Simulation summary

crystal & symmetry & case & theory & remark & result & experiment \\
\hline
orthorhombic gallium tantalate & Pnc2 & iridium substituting for gallium & r2SCAN, against HSE06's band edges & - & defect's donor level, below the conduction-band bottom 2.60 eV; defect's acceptor level, above the valence-band top 4.65 eV; defect's deepest level, from the nearer band edge 2.49 eV & - \\
tetragonal Hg3 Mg1 Te4 & I-42m & - & r2SCAN+rVV10 & - & binding energy of a hydrogen-like donor 1.9 meV; orbital radius of a hydrogen-like donor 217.7 Å; static permittivity that screens a point charge 17.5 & - \\
Cd3ClF5 & R-3m & - & HSE & - & calculated least direct gap 3.87 eV & - \\
orthorhombic Cd1 Mg2 Se2 Te1 & Cmc21 & - & HSEsol & - & volume 28.6 Å³/atom & - \\
YRuO4 & Pc & - & r²SCAN & - & bulk modulus 164 GPa & - \\
FeAl & P4/mmm & - & r²SCAN & - & density 5.44 g/cm³; energy above competing phases 45 meV/atom; cohesive energy 4.33 eV/atom; states at Fermi level 0.50 per eV per atom & FeAl (Pm-3m): density = 5.56 g/cm³ \\
alpha-pentatantalum trisilicide & I4/mcm & - & r²SCAN & - & density 13.03 g/cm³; energy above competing phases 52 meV/atom; cohesive energy 7.30 eV/atom; states at Fermi level 0.41 per eV per atom & density = 13.06 g/cm³ (X-ray) \\
HfCoPt2 & P4/mmm & - & r²SCAN & - & largest atomic moment 1.61 μB; magnetisation 0.00 T; size of the spin polarisation at Fermi level 0.00 %; lead of parallel spins over the best other order -64 meV per magnetic atom & - \\
hexagonal Co3 Ga1 Nb2 & P63/mmc & (20-21) facet & r²SCAN & - & surface energy 2.52 J/m2 & - \\
orthorhombic chrome carbide & Cmcm & - & r²SCAN & - & shear modulus 151 GPa; Young's modulus 373 GPa & Cr3C2 (Pnma): shear modulus = 182 GPa (polycrystal, ultrasonic interferometry), Young's modulus = 386 GPa (ceramic, 298 K, self-bonded sintered compact) \\
tetragonal N3 Y2 Zr1 & I4/mmm & (001) facet & RPBE & - & adsorption energy of N by RPBE 0.26 eV & - \\
monoclinic Al1 Pr1 Zn1 & C2/m & (001) facet & r²SCAN & on (001), C next to Pr and Zn, O to Al and Pr & barrier to splitting adsorbed CO2 in r2SCAN 0.84 eV; energy of CO2's fragments side by side in r2SCAN -1.47 eV; transition-state energy for splitting CO2 in r2SCAN -1.04 eV & - \\
tetragonal As1 In2 Sb1 & P-4m2 & iron substituting for indium & the study of a defect (r2SCAN+rVV10, against HSE06's band edges) & - & defect's formation energy in mid-gap, under the growth that favours it 1.14 eV & - \\
Cs4ZnO3 & P21/c & - & r²SCAN & - & calculated band gap 2.26 eV & - \\
orthorhombic Ag1 La2 Se1 & Cmcm & - & r²SCAN & - & volume 29.1 Å³/atom & - \\
tetragonal Be1 Cu2 Ge1 Se4 & I-42m & - & HSE06+D3 & - & volume 19.5 Å³/atom & - \\